Simulation summary

compound, symmetry, system, theory, remark, atomic volume [A^3/atom], expt.
titanium copper nitride Ti3CuN2, P6_3/mmc, -, DFT (LDA), -, 11, -
Cs2RbAsF6, Fm-3m, -, PET-MAD-S 1.6 (machine-learned potential), -, 21, -
yttrium silver carbide Y2AgC, R-3m, -, DFT (r2SCAN), -, 21, -
LuWO4, P2/c, +0.8% biaxial strain in the (010) plane, DFT-PBEsol, -, 12, -
Ca4ZnAg, I422, -, r2SCAN+rVV10, -, 31, -
lithium silver oxide LiAgO, Cmmm, -, MACE-MPA-0 (machine-learned potential), -, 13, -
cinnabar (mercuric sulfide), -, -4.5% (10-10) biaxial strain, MACE-MPA-0+D3(BJ) (machine-learned potential), -, 23, unstrained HgS (P3221): volume 23.55 Å³/atom (diffraction)
Mg-Cd-Sc-Zr compound MgCdSc8Zr2, I4/mmm, -, r2SCAN+D3(BJ), -, 23, -
magnesium copper silicide MgCuSi, P4/nmm, -, AM05, -, 16, -
magnesium copper boride Mg2Cu6B, Fm-3m, -, hybrid DFT (HSE06), -, 13, -
Ba2ZnSeO6, Fm-3m, -1.2% (001) biaxial strain, DFT-PBEsol, -, 12, -
B1 zinc(II) oxide, -, under uniaxial strain of -0.75% in the [001] direction, SCAN+rVV10, -, 10, "unstrained ZnO (P63mc): volume 11.90 Å³/atom (298 K, diffraction)"
Cu2Si, R-3m, -, AM05, -, 13, -
W-Al compound W2Al, I4/mcm, -, MS-PBEl, -, 15, -
Hf-Ag-Cu compound Hf2AgCu, P4/mmm, -, PET-OMAD-S (machine-learned potential), -, 17, -
CdGa4P4Se, R3m, under uniaxial strain of -1% in the [0001] direction, DFT-PBEsol, -, 21, -
Pb6S5Se, C2/m, -, DFT (r2SCAN), -, 27, -
Ba2Cu2CoO2S2, I4/mmm, at 9 gigapascals, PET-OMat-S (machine-learned potential), doubtful: it relaxed to a cell whose proportions differ from the given one's by over 8%, 16, -
La2NiZn, Amm2, at 6 GPa, PET-OMat-S (machine-learned potential), -, 22, -
Pd3Cu, Pm-3m, -, rev-vdW-DF2, -, 14, -
strontium calcium tin oxide Sr2CaSnO, P4/mmm, -, SCAN, -, 26, -
HfNb4, R-3m, -, HSE12, -, 19, -
zinc metasilicate ilmenite, -, under uniaxial strain of -1.5% in the [1-100] direction, MS1, doubtful: the cell isn't fully relaxed, 9, unstrained ZnSiO3 (C2/c): volume 11.05 Å³/atom (diffraction)
vanadium copper nitride VCuN, P4/nmm, at 12 gigapascals, hybrid DFT (HSE06), -, 10, -